HSE gives NaBeSb (P63/mmc, hexagonal) a calculated direct gap Eg,dir of 2.115 eV. GGA-PBEsol predicts that ordered MgS0.5Te0.5 (R3m, rhombohedral) (+1.5% biaxial strain parallel to (0001)) has a softest optical mode frequency at q = 0 (negative if unstable) of 60.11 cm⁻¹, a mean κ_lat (T = 300 K) of 8.727 W/m·K, a basal-plane (⊥ c) lattice thermal conductivity at T = 300 K of 9.688 W/m·K, a c-axis κ_lat at 300 K of 6.806 W/m·K and a κl,avg (300 K, no isotope scattering) of 9.116 W/m·K. PET-OMat-S (machine-learned potential) predicts that Ca2CdWO6 (R3, rhombohedral) has an atomic volume of 14 Å³ per atom. r2SCAN+SOC gives Ti4CAs2N (P-3m1, trigonal) an atomic volume of 13 Å³ per atom. r²SCAN gives CaScCu2Al2 (P-3m1, trigonal) a phonon-limited basal-plane resistivity at 300 K of 16.83 μΩ cm, a phonon-limited electrical resistivity ρc at 300 K of 24.76 μΩ cm, an electron-phonon coupling strength λ of 0.294 and a mean free path le of conduction electrons at 300 K of 9.171 nm. AM05 gives NiCu2 (I4/mmm) a D(E) averaged from about 0.2 eV below to about 0.2 eV above EF of 0.656 states/eV per atom and an avg. Fermi velocity vF of 4.502 10⁵ m/s. MACE-MPA-0 (machine-learned potential) gives HfPb2 (Cmcm, orthorhombic) a Voigt–Reuss–Hill shear modulus of 25.56 GPa, a Hill-averaged Young's modulus of 67.99 GPa, a Poisson's ratio (Hill) of 0.330, a longitudinal sound velocity vl (polycrystalline) of 2.784 km/s, an aggregate shear-wave velocity VS of 1.402 km/s and a Debye characteristic temperature from elastic data of 159.6 K. r2SCAN+rVV10 gives Pd5Hf (Cmmm) an atomic volume of 15 Å³ per atom. HISS predicts that ordered In0.2Ga0.8P (R3m, rhombohedral) (-1% uniaxial strain parallel to [0001]) has a calculated direct gap Eg,dir of 2.297 eV. r²SCAN gives K4ZnSb2 (R-3m, rhombohedral) (+2% biaxial strain parallel to (10-10)) an atomic volume of 44 Å³ per atom. LDA predicts that Ti2HfGa5 (I4mm) has a D(E) averaged from about 0.2 eV below to about 0.2 eV above EF of 0.535 states/eV per atom. When unstrained GeI2 (P-3m1) is measured, the band gap is 2.59 eV (optical measurement). LDA gives CdI2-type GeI2 (+1.5% biaxial strain parallel to (0001)) a calculated direct gap Eg,dir of 1.725 eV.